DFT results

* CsNaPb2Br6 [P4/mmm], at 1 GPa: PBEsol+D3(BJ) mean atomic volume 37.1 Å3/atom
* orthorhombic Bi$_2$O$_3$ [Fdd2, no. 43]: GGA-PBE mean atomic volume 18.6 Å3/atom; vs expt.: Bi2O3 (P-421c): volume 16.88 Å³/atom (diffraction)
* monoclinic InGaAlP$_3$ [Cm, no. 8], under 4 GPa: r²SCAN mean atomic volume 21.2 Å3/atom
* trigonal CsVMo$_2$O$_8$ [P$\bar{3}$m1, no. 164]: GGA-PBEsol mean atomic volume 18.4 Å3/atom; vs expt.: volume 18.45 Å³/atom (diffraction)
* AlN: PBEsol+D3 mean atomic volume 10.4 Å3/atom; vs expt.: volume 10.43 Å³/atom (diffraction)
* rock-salt LiBr [Fm$\bar{3}$m, no. 225], under 5 GPa: GGA-PBEsol mean atomic volume 17.4 Å3/atom; vs expt.: LiBr (Fm-3m) at ambient pressure: volume 20.81 Å³/atom (diffraction)
* monoclinic Nb$_6$C$_5$ [C2/m, no. 12], ε$_{biax}$ = +4.5% in the (010) plane: GGA-PBEsol mean atomic volume 12.7 Å3/atom; vs expt.: unstrained Nb6C5 (C2/m): volume 12.00 Å³/atom (diffraction)
* rhombohedral In$_2$GaAuSb$_4$ [R3m, no. 160]: PET-OMat-S (machine-learned potential) mean atomic volume 33.1 Å3/atom
* orthorhombic Sr$_2$Tl$_2$NP [Pmmm, no. 47], under 0.5 GPa: PET-OMat-S (machine-learned potential) mean atomic volume 28.7 Å3/atom
* Mo, Fmmm symmetry prior to relaxation: spline MEAM (force field) mean atomic volume 15.9 Å3/atom; vs expt.: volume 15.58 Å³/atom (diffraction)
* orthorhombic CsO$_3$Cl [Pnma, no. 62], ε$_{biax}$ = +2.4% in the (001) plane: PET-OMat-S (machine-learned potential) mean atomic volume 24.9 Å3/atom; vs expt.: unstrained CsO3Cl (R3m): volume 19.67 Å³/atom (298 K, diffraction)
* SnBiSbS4 [R3m]: rev-vdW-DF2 mean atomic volume 24.6 Å3/atom
* orthorhombic HfZrO$_4$ [Cmmm, no. 65]: PET-OMAD-S+D3(BJ) (machine-learned potential) mean atomic volume 12.4 Å3/atom
* rhombohedral CdMnSe$_2$ [R3m, no. 160]: PET-OMat-S (machine-learned potential) (remark: not the ground state) mean atomic volume 27.8 Å3/atom
* B2 PtAl [Pm$\bar{3}$m, no. 221]: MEAM (force field) mean atomic volume 14.0 Å3/atom
* monoclinic Mo$_4$S$_3$Se$_4$Te [Cm, no. 8], +0.8% strain applied along the [010] axis: PET-MAD-S 1.6+D3(BJ) (machine-learned potential) mean atomic volume 20.3 Å3/atom